Computed values

Task: estimate the optB86b-vdW result for WRh3 (space group P63/mmc).
Answer: volume 14.1 Å³ per atom
In the lab, WRh3 (P63/mmc) shows a volume of 14.00 Å³/atom (diffraction).

Q: What does MACE-MPA-0 (machine-learned potential) give for orthorhombic TaVSi (space group Imma)?
A: The volume is 14.6 Å³ per atom.

Q: What does HSE12s give for A15 Ta3Au (-0.5% uniaxial strain along [001])?
A: The volume is 17.7 Å³ per atom.
In the lab, unstrained Ta3Au (Pm-3n) shows a volume of 17.78 Å³/atom (diffraction).

Task: estimate the r2SCAN+D3(BJ) result for Li2SrPbBi2 (space group P-3m1).
Answer: volume 27.5 Å³ per atom

Q: What does rVV10 give for tetragonal XeCl2 (space group I4/mmm)?
A: The volume is 39.6 Å³ per atom.

Task: estimate the vdW-DF2 result for cubic Li (space group Im-3m).
Answer: volume 19.4 Å³ per atom
In the lab, Li (Im-3m) shows a volume of 21.63 Å³/atom (293 K, diffraction).

Q: What does DFT-PBEsol give for orthorhombic TiNbNi (space group Ima2)?
A: The volume is 14.7 Å³ per atom.

Task: estimate the DFT (LDA) result for Cs2K3LiF6 (space group C2).
Answer: volume 18.1 Å³ per atom